Simulation summary

tetragonal Hg1 Na2 O2 (I4/mmm, tetragonal) | hybrid DFT (HSE06) | calculated lowest direct bandgap: 3.04 eV | calculated fundamental gap including spin–orbit effects: 2.88 eV | calculated lowest direct bandgap including spin-orbit interaction: 3.01 eV
orthorhombic B2 Ge1 Ni5 O10 (Pmc2<sub>1</sub>, orthorhombic) | hybrid DFT (HSE06) | calculated lowest direct bandgap: 1.82 eV
leningradite (PbCu<sub>3</sub>V<sub>2</sub>O<sub>8</sub>Cl<sub>2</sub>) | r2SCAN+U | calculated lowest direct bandgap: 1.61 eV | calculated fundamental gap including spin–orbit effects: 1.58 eV
orthorhombic Ga2 Ge1 O5 (Cmcm, orthorhombic) | GW (G0W0 from r2SCAN) | calculated lowest direct bandgap: 5.46 eV | quasiparticle renormalization factor Z at the VBM: 0.79 | quasi-particle pole strength at the conduction band bottom: 0.84 | calculated fundamental gap including spin–orbit effects: 5.24 eV | calculated lowest direct bandgap including spin-orbit interaction: 5.47 eV
monoclinic C<sub>6</sub>H<sub>7</sub>ClN<sub>2</sub>O<sub>3</sub> (P2<sub>1</sub>/c, monoclinic) | hybrid DFT (HSE06) | calculated lowest direct bandgap: 3.17 eV | calculated fundamental gap including spin–orbit effects: 3.12 eV
orthorhombic Ba3 Ca1 Si2 (Ibam, orthorhombic) | GW (G0W0 from HSE06) | calculated lowest direct bandgap: 0.46 eV | quasiparticle renormalization factor Z at the VBM: 0.70 | quasi-particle pole strength at the conduction band bottom: 0.72 | calculated fundamental gap including spin–orbit effects: 0.46 eV | calculated lowest direct bandgap including spin-orbit interaction: 0.46 eV
rhombohedral Ag2 Nb4 O11 (R-3c, rhombohedral) | hybrid DFT (HSE06) | calculated lowest direct bandgap: 3.60 eV | calculated fundamental gap including spin–orbit effects: 3.54 eV [experiment: Ag2 Nb4 O11 (R3c): smallest direct gap 3.3 eV (powder, UV-visible diffuse reflectance), band gap 3.1 eV]
orthorhombic Cs1 O4 S1 Tl1 (Cmcm, orthorhombic) | hybrid DFT (HSE06) | calculated lowest direct bandgap: 4.53 eV | calculated fundamental gap including spin–orbit effects: 4.24 eV | calculated lowest direct bandgap including spin-orbit interaction: 4.24 eV
orthorhombic F5 Nb1 O2 (Imm2, orthorhombic) | hybrid DFT (HSE06) | calculated lowest direct bandgap: 4.30 eV
KTl2BiBr6 (R3) | r2SCAN+rVV10 | calculated lowest direct bandgap: 3.50 eV | calculated fundamental gap including spin–orbit effects: 2.59 eV
orthorhombic Cs1 F6 Mg1 Zn1 (Imma, orthorhombic) | hybrid DFT (HSE06) | calculated lowest direct bandgap: 0.54 eV
monoclinic C<sub>4</sub>H<sub>14</sub>ClErO<sub>9</sub> (C2/c, monoclinic) | hybrid DFT (HSE06) (remark: 4f levels left out) | calculated lowest direct bandgap: 6.97 eV
rhombohedral Ga2 Mg1 Se4 (R-3m, rhombohedral) | r2SCAN+rVV10 | calculated lowest direct bandgap: 0.79 eV [experiment: band gap 2.2 eV (290 K, optical absorption)]
tetragonal Ir1 O4 Rb2 Tl1 (I-4m2, tetragonal) | hybrid DFT (HSE06) | calculated lowest direct bandgap: 1.75 eV
monoclinic Cs1 O4 Sb1 Ti1 (P2<sub>1</sub>/m, monoclinic) | r2SCAN+rVV10 | calculated lowest direct bandgap: 3.65 eV | calculated fundamental gap including spin–orbit effects: 3.56 eV
ReNCl4 (I4) | hybrid DFT (HSE06) | calculated lowest direct bandgap: 2.09 eV | calculated fundamental gap including spin–orbit effects: 1.87 eV | calculated lowest direct bandgap including spin-orbit interaction: 2.04 eV
monoclinic Ca2 Co1 Np1 O6 (P2<sub>1</sub>/c, monoclinic) | r2SCAN+U | calculated lowest direct bandgap: 2.24 eV | calculated fundamental gap including spin–orbit effects: 1.91 eV
tetragonal At6 Cs2 Ta1 (I4/mmm, tetragonal) | hybrid DFT (HSE06) | calculated lowest direct bandgap: 0.95 eV
AgAsOF4 (P21/c) | DFT (r2SCAN) | calculated lowest direct bandgap: 2.19 eV
CeUH2Cl4 (P-6m2) | hybrid DFT (HSE06) | calculated lowest direct bandgap: 2.55 eV
monoclinic Ge1 Rb1 Te3 Tm1 (P2<sub>1</sub>/m, monoclinic) | hybrid DFT (HSE06) (remark: 4f levels left out) | calculated lowest direct bandgap: 1.28 eV
Sb2S6O21 (P-1) | hybrid DFT (HSE06) | calculated lowest direct bandgap: 6.06 eV | calculated fundamental gap including spin–orbit effects: 5.80 eV | calculated lowest direct bandgap including spin-orbit interaction: 5.86 eV
monoclinic S3 Se3 Zr2 (Pm, monoclinic) | hybrid DFT (HSE06) | calculated lowest direct bandgap: 1.34 eV | calculated fundamental gap including spin–orbit effects: 1.22 eV
rhombohedral Cs2 K1 O12 Pu3 (R-3m, rhombohedral) | hybrid DFT (HSE06) | calculated lowest direct bandgap: 2.54 eV
hexagonal As2 O6 Pb1 (P6<sub>3</sub>/mcm, hexagonal) | hybrid DFT (HSE06) | calculated lowest direct bandgap: 4.29 eV | calculated fundamental gap including spin–orbit effects: 3.76 eV | calculated lowest direct bandgap including spin-orbit interaction: 4.09 eV
monoclinic Au2 Br1 H3 Rb6 (C2/m, monoclinic) | hybrid DFT (HSE06) | calculated lowest direct bandgap: 1.75 eV | calculated fundamental gap including spin–orbit effects: 1.69 eV | calculated lowest direct bandgap including spin-orbit interaction: 1.76 eV
orthorhombic Cu2 I3 Rb1 (Pnma, orthorhombic) | r2SCAN+rVV10 | calculated lowest direct bandgap: 2.67 eV | calculated fundamental gap including spin–orbit effects: 2.56 eV
wurtzite SiC | GW (G0W0 from r2SCAN) | calculated lowest direct bandgap: 5.40 eV | quasiparticle renormalization factor Z at the VBM: 0.80 | quasi-particle pole strength at the conduction band bottom: 0.83 [experiment: SiC (cubic, F-43m): smallest direct gap 6.0 eV (300 K)]
trigonal O2 S1 Sr2 Te1 Zn2 (P3m1, trigonal) | DFT (r2SCAN) | calculated lowest direct bandgap: 1.14 eV | calculated fundamental gap including spin–orbit effects: 0.86 eV
NaPaOSe2 (Cmcm) | hybrid DFT (HSE06) | calculated lowest direct bandgap: 1.72 eV | calculated fundamental gap including spin–orbit effects: 1.57 eV | calculated lowest direct bandgap including spin-orbit interaction: 1.57 eV
monoclinic Cl6 Cu1 Rb1 Ru1 (C2, monoclinic) | hybrid DFT (HSE06) | calculated lowest direct bandgap: 1.80 eV
triclinic Mo1 O5 P1 (P-1, triclinic) | r2SCAN+U | calculated lowest direct bandgap: 1.85 eV